DFT results

Compound, Symmetry, measured, Method, Result
cubic CoSe₂, -, -, optB88-vdW, magnetization M 0.00 μ_B/atom
Heusler Ni2VSn, Fm-3m, volume 13.74 Å³/atom (diffraction), rev-vdW-DF2, mean atomic volume 13.6 Å³/atom